Computed values

Crystal & Space group & Functional & Mean atomic volume [Å³ per atom] & experiment \\
\hline
Y$_{5}$V$_{2}$O$_{12}$ & P-1 & r2SCAN+U & 13 & - \\
Na2CaHfTe4 & No. 10 & DFT-r2SCAN & 31 & - \\
TiFeGe$_{2}$ & Pbam & DFT-r2SCAN & 14 & - \\
Y2ZrO5 & Cmcm & DFT-r2SCAN & 16 & - \\
Sr$_{6}$Mg$_{2}$Sb$_{2}$Te$_{5}$ & R-3m & r2SCAN+rVV10 & 35 & - \\
Ba$_{6}$WO$_{6}$F$_{6}$ & R-3 & r2SCAN+rVV10 & 19 & - \\
Tl$_{2}$Ba$_{2}$O$_{3}$ & R-3m & r2SCAN+rVV10 & 22 & - \\
Pr$_{2}$PdSnO$_{7}$ & Imma & DFT-PBEsol & 13 & - \\
RhSn$_{4}$ & I4$_{1}$/acd & DFT-r2SCAN & 23 & - \\
Mg2Sc7InTiTe14Se2 & R3m & r2SCAN+rVV10 & 31 & - \\
YScSeS$_{2}$ & Pnma & DFT-r2SCAN & 23 & - \\
PbZn$_{16}$Hf$_{15}$O$_{48}$ & R3 & DFT-r2SCAN & 12 & - \\
Cd$_{12}$Zn$_{3}$InNTe$_{15}$ & R3m & HSEsol & 31 & - \\
BaIr$_{2}$P$_{2}$ & C2/c & DFT-r2SCAN & 20 & BaIr2P2 (I4/mmm): volume = 19.58 Å³/atom (diffraction) \\
Mg$_{3}$AsN & P6$_{3}$/mmc & r2SCAN+rVV10 & 15 & - \\
Cu$_{23}$ZnAs$_{7}$PoS$_{32}$ & Cm & r2SCANh & 18 & - \\
Rb$_{2}$Bi$_{2}$Si$_{3}$O$_{12}$ & P2$_{1}$3 & DFT-r2SCAN & 14 & - \\
AgVO$_{4}$ & C2/c & DFT-r2SCAN & 15 & - \\
Rb3AgMg4(PO4)4·4H2O & P1 & DFT-r2SCAN & 11 & - \\
GdBi$_{11}$Ge$_{12}$Te$_{36}$ & P321 & r2SCAN+rVV10 & 34 & - \\
Cs$_{4}$GeTe$_{4}$ & P-43n & r2SCAN+rVV10 & 48 & - \\
CsNaSiAs$_{2}$ & C2/m & r2SCAN+rVV10 & 29 & - \\
Ag$_{15}$InAl$_{16}$Te$_{8}$S$_{24}$ & P1 & r2SCANh & 24 & - \\
WAlC$_{2}$ & P6$_{3}$/mmc & DFT-r2SCAN & 10 & - \\